Calculated properties

intermetallic Mn2CuAuIn8 (P422); revTPSS (remark: doubtful: it includes the strain energy of another functional's geometry); formation energy -0.01 eV per atom
Sn2SiGeO8 (Pmmm); DFT-PBEsol; calculated band gap 1.08 eV
WVSn2S8 (tungsten vanadium tin sulfide) (C2/m); MACE-MPA-0 (machine-learned potential); shear modulus (Hill average) 24.15 GPa; Young's modulus (Hill average) 59.92 GPa
intermetallic Ti3TaNb4Ru8 (P4mm); PET-OMat-S (machine-learned potential); shear modulus (Hill average) 76.54 GPa; Young's modulus (Hill average) 205.4 GPa; elastic constant C11 338.2 GPa; elastic constant C12 142.0 GPa; elastic constant C13 172.2 GPa; elastic constant C33 296.4 GPa
ReNbS2Te2 (Pm); PET-MAD-S 1.6 (machine-learned potential) (remark: doubtful: it includes the strain energy of another functional's geometry); formation energy -0.50 eV per atom
zinc-blende GaN (F-43m); r²SCAN+rVV10; volume 11.4 Å³ per atom [observed: GaN (P63mc): volume 11.52 Å³/atom (diffraction)]
ZrMo3Te8 (zirconium molybdenum telluride) (Pm), at 1 gigapascals; rVV10; volume 26.6 Å³ per atom
Al2NP (R3m), +1.5% biaxial strain in the (0001) plane, other dimensions held; PET-MAD-S 1.6 (machine-learned potential); energy relative to the unstrained cell 5.473 meV/atom; mean in-plane stress, positive in tension 3.759 GPa
zinc-blende CdS (F-43m), +3% biaxial strain parallel to (111); SevenNet-l3i5 (machine-learned potential); energy relative to the unstrained cell 12.35 meV/atom; mean in-plane stress, positive in tension 2.499 GPa
ZrO2 (P42/nmc), -2% biaxial strain in the (001) plane; vdW-DF-cx; volume 10.9 Å³ per atom [observed: unstrained ZrO2 (P42/nmc): volume 11.16 Å³/atom (diffraction)]
intermetallic CoNi4Cu5 (P-6m2), -0.75% biaxial strain parallel to (0001); DFT-PBE (remark: doubtful); volume 11.2 Å³ per atom
YSc2InN4 (yttrium scandium indium nitride) (I-4m2), +1.5% biaxial strain parallel to (001); DFT-r2SCAN (remark: without LO-TO splitting); highest zone-center phonon frequency 546 cm⁻¹
ordered Cd0.5Hg0.25Zn0.25Te (Cm); PET-OMat-S (machine-learned potential); volume 33.2 Å³ per atom
In3GaP4 (Cm), +1.5% biaxial strain in the (001) plane; DFT-PBE; hole mass (harmonic mean over directions) 0.123 m_e; energy relative to the unstrained cell 3.780 meV/atom; mean in-plane stress, positive in tension 1.623 GPa
ordered Sn0.25Ge0.75O2 (Cmmm), -3% [001] uniaxial strain; DFT-PBEsol; calculated smallest direct gap 0.853 eV
intermetallic Ni2AgSn (Fm-3m); optB88-vdW; formation energy 0.03 eV per atom